r²SCAN+rVV10 predicts that Er$_2$MgSe$_4$ (Fd-3m) (remark: 4f moments left out) has a net magnetic moment of 0.0 μB/atom. r2SCAN gives the (010) facet of ordered Ga$_{0.2}$Al$_{0.8}$Sb (Imm2) (remark: on (010), next to Al and Sb) a barrier to splitting gaseous H2 in r2SCAN of 0.936 eV, an energy of H2's fragments side by side in r2SCAN of 0.31 eV and a transition-state energy for splitting H2 in r2SCAN of 0.94 eV. r2SCAN predicts that a neutral sulfur vacancy (V$_{S}$) in ordered KTe$_{0.5}$S$_{1.5}$ (P2$_1$/c) (S-rich) has a formation energy of 0.9 eV. r²SCAN+rVV10 predicts that AlGaSrSe4 (P4/nbm) has a shear modulus of 23 GPa and a Young's modulus of 56 GPa. r2SCAN predicts that the (211) facet of CsCl-type NiAl (slab: large) has an adsorption energy of F by r2SCAN of -1.558 eV. r2SCAN gives ordered Mg$_{0.5}$Cd$_{0.25}$Zn$_{0.25}$Se (I-42m) a density of 4.34 g/cm³, an energy above competing phases of 10 meV/atom and a cohesive energy of 3.14 eV/atom. r²SCAN+rVV10 predicts that ThAsTe (P4/nmm) has a shear modulus of 39 GPa and a Young's modulus of 101 GPa. r2SCAN gives the (11-21) surface of Li3LaPd2 (P6/mmm) a work function of 2.9 eV. r2SCAN gives the (010) facet of La$_4$ON$_3$ (Cmmm) (remark: on the LaN side of (010), next to La and N) a barrier to splitting gaseous H2 in r2SCAN of 0.055 eV, a barrier to splitting adsorbed H2 in r2SCAN of 0.12 eV, a transition-state energy for splitting H2 in r2SCAN of 0.06 eV and an energy of H2's fragments side by side in r2SCAN of -0.57 eV. r2SCAN predicts that the (010) surface of MoRh2 (Cmcm) has a work function of 4.7 eV. r2SCAN predicts that Zr$_2$Fe$_3$Ge (P6$_3$/mmc) has a bulk modulus of 135 GPa. QSGW with the vertex gives orthorhombic GeS (Pnma) a band gap by QSGW with the vertex of 1.93 eV and a least direct gap by QSGW with the vertex of 2.00 eV. Experiment gives it a band gap of 1.65 eV and a smallest direct gap of 1.6 eV (single crystal, room-temperature absorption).